Simulation summary

Calculations on the (10-11) surface of R8 Si (R-3) (15.0 Å film, hydrogen-capped) with WC yield an electron affinity of 4.02 eV. Calculations on lead-site gallium (7-fold site) in SrCa2MgPb2 (No. 31) (25% Ga doping) with PBEsol yield a calculated gap between filled and empty levels of 0.000 eV. Calculations on CsRbPdBr3Cl3 (No. 5) with PET-OMAD-S+D3(BJ) (machine-learned potential) yield a shear modulus (Hill average) of 9.92 GPa, a Young's modulus (Hill average) of 25.26 GPa, a highest zone-centre vibration of the computed cell of 336.3 cm⁻¹, a Poisson's ratio (Hill average) of 0.274, a longitudinal speed of sound in a polycrystal of 2.649 km/s and a transverse speed of sound in a polycrystal of 1.478 km/s. Calculations on ordered SrHf0.5Zr0.5O3 (No. 123) with PBE yield a lattice constant a of 5.879 Å, a lattice constant c of 4.156 Å, a density of 6.253 g/cm³, a mean distance to the nearest neighbour of 2.246 Å and a mean distance from Zr to its 6 nearest neighbours of 2.085 Å. With r²SCAN, we obtain for Ta2VB6 (No. 166) an energy of formation of -0.70 eV per atom. With LDA, we obtain for a neutral Ta vacancy in TaMoS2Se2 (P3m1) (24-atom cell) (remark: doubtful: the average over energy may be far from the value at the Fermi level itself, and can even change the other way) a density of states within about 0.4 eV of the Fermi level of 0.259 states/eV per atom. Calculations on Ga6P3Sb2As(100) (No. 5) (d_slab = 12.3 Å) with r²SCAN yield an ionization potential of 5.10 eV. With MACE-MPA-0 (machine-learned potential), we obtain for a neutral oxygen interstitial defect in Zn3SeTe2 (No. 156) (36-atom supercell, referenced to the pure elements) a defect formation energy of -0.39 eV. Calculations on an ultrathin sheet of Si2Ge2H (H → Br in the outermost H layer) with HSE06@PBE yield a calculated band gap of 1.07 eV. With PBE, we obtain for TaMoS4 (Pmmn) (remark: doubtful) a density of states within about 0.4 eV of the Fermi level of 0.415 states/eV per atom. With PBE, we obtain for rock-salt hafnium nitride(001) (d_slab = 6.8 Å) a surface energy of 1.46 J/m². Calculations on the (110) surface of NiCu2Al (F-43m) (10.1 Å film) with PBE yield a work function of 4.80 eV. Calculations on LiMgAs(110) (No. 216) (d_slab = 8.8 Å) with PBE yield a surface energy of 0.64 J/m². With r²SCAN, we obtain for HfTi2SnO8 (No. 156) (remark: doubtful: it includes the strain energy of another functional's geometry) an energy of mixing from HfTi3O8 and HfSn3O8 in the P3m1 structure of -12.30 meV/atom. Calculations on gallium arsenide with PBE (remark: doubtful) yield a lattice constant a of 5.745 Å. As measured, it has a = 5.653 Å (300 K). With HSEsol, we obtain for CuPt-type In0.5Ga0.5As a calculated widest gap near the Fermi level of 0.537 eV and a calculated gap between filled and empty levels of 0.537 eV. As measured, In0.5Ga0.5As (alloy, F-43m) has a band gap of 0.81 eV. Calculations on B1 scandium nitride(001) (d_slab = 11.3 Å) with PBE yield a mean distance to the nearest neighbour of 2.204 Å, a distance between the film's outermost nuclei of 8.918 Å and a shortest distance between two atoms of 2.182 Å. With PBE, we obtain for In3Ga3As2Sb4 (No. 8) a volume of 30.9 Å³ per atom. With PBEsol, we obtain for ordered AlP0.5As0.5(11-20) (No. 160) (d_slab = 11.8 Å) a mean distance to the nearest neighbour of 2.375 Å, a distance between the film's outermost nuclei of 10.53 Å and a shortest distance between two atoms of 2.325 Å. Calculations on the (001) facet of zabuyelite (lithium carbonate) (d_slab = 8.4 Å) with PBEsol yield an ionization potential of 6.08 eV. Calculations on silver-site magnesium in CsCl-type ScAg (1 out of 16) with r²SCAN yield a substitution energy of 0.47 eV. Calculations on lanthanum lutetium oxide(001) (No. 11) (d_slab = 13.3 Å) with PBE0@PBE yield a calculated smallest direct gap of 4.955 eV. Measurements on LaLuO3 (Pnma) find an optical gap of 5.6 eV (at an unstated temperature, on a single crystal). With PET-MAD-S 1.6+D3(BJ) (machine-learned potential), we obtain for LiBeAs(100) (No. 129) (d_slab = 11.3 Å) a surface energy of 0.93 J/m². Calculations on silicon-site arsenic (next to 4 Pd, 2 Pt and 2 Si) in PtPdSi2 (No. 26) (+2.4% biaxial strain in the (010) plane (indexed on the ordered cell), 25% As doping) with PBE yield a density of states within about 0.4 eV of the Fermi level of 0.349 states/eV per atom.